At the vdW-DF3-opt2 level, trigonal Ga2S3 (P321) shows a volume per atom of 21.1 Å³/atom. As measured, Ga2S3 (Cc) has a volume of 21.34 Å³/atom (294 K, diffraction).

At the r²SCAN level, Hf3O3N2 (Cmcm) shows a volume per atom of 13.9 Å³/atom.

At the r²SCAN+rVV10 level, tetragonal La4Pd2ThTe8 (I-4) shows a volume per atom of 31.1 Å³/atom.

According to r²SCAN+U, CsLiNi12Sb2O18 (P1) has a volume per atom of 11.6 Å³/atom.

At the r²SCAN+rVV10 level, TlAgCd2S4 (Pmn21) shows a volume per atom of 25.2 Å³/atom.

At the r²SCAN level, rhombohedral KSc11Se16 (R-3m) shows a volume per atom of 26.6 Å³/atom.

At the r²SCAN+U level, monoclinic BiFeO4 (P2/c) shows a volume per atom of 11.8 Å³/atom.

At the r²SCAN+rVV10 level, monoclinic (SF6)(F2) (C2/c) shows a volume per atom of 12.5 Å³/atom.

According to r²SCAN, orthorhombic K2Ba5Nb8O26 (Immm) has a volume per atom of 15.0 Å³/atom.

At the r²SCAN+rVV10 level, orthorhombic KY2CuSe4 (Cmcm) shows a volume per atom of 25.2 Å³/atom.

According to r²SCAN, cubic SrO2 (Pa-3) has a volume per atom of 15.9 Å³/atom. In the lab, SrO2 (I4/mmm) shows a volume of 13.76 Å³/atom (diffraction).

At the r²SCAN level, Be2Ge2AsP3 (C2) shows a volume per atom of 18.0 Å³/atom.

According to r²SCAN, TaNbN2 (P63mc) has a volume per atom of 10.7 Å³/atom.

According to HSE, ZnAl2S4 (Fd-3m) has a volume per atom of 18.0 Å³/atom. When it is measured, the volume is 17.88 Å³/atom (diffraction).

According to r²SCAN, TlTa6S4 (P21/c) has a volume per atom of 21.0 Å³/atom.

At the r²SCAN level, hexagonal GaZr3N2 (P63/mmc) shows a volume per atom of 14.7 Å³/atom.

According to r²SCAN, triclinic MgTi3O7 (P-1) has a volume per atom of 10.4 Å³/atom.

At the r²SCAN level, orthorhombic Fe2AlB2 (Pbam) shows a volume per atom of 8.9 Å³/atom. In the lab, Fe2AlB2 (Cmmm) shows a volume of 9.28 Å³/atom (diffraction).

According to r²SCAN+U+rVV10, triclinic PbMn4O7(SeO3) (P1) has a volume per atom of 13.0 Å³/atom.

According to r²SCAN+rVV10, monoclinic B5C2N5 (Cc) has a volume per atom of 8.8 Å³/atom.

According to r²SCAN+rVV10, triclinic Rb2UO2Cl4·2H2O (P-1) has a volume per atom of 19.0 Å³/atom.

According to r²SCAN+rVV10, trigonal ordered BeHf0.5Zr0.5Te (P-3m1) has a volume per atom of 18.1 Å³/atom.

At the r²SCAN level, rhombohedral Gd3ErTi4O14 (R-3m) shows a volume per atom of 11.8 Å³/atom.

At the r²SCAN level, tetragonal ZrPt8Si4 (I4/mmm) shows a volume per atom of 15.2 Å³/atom.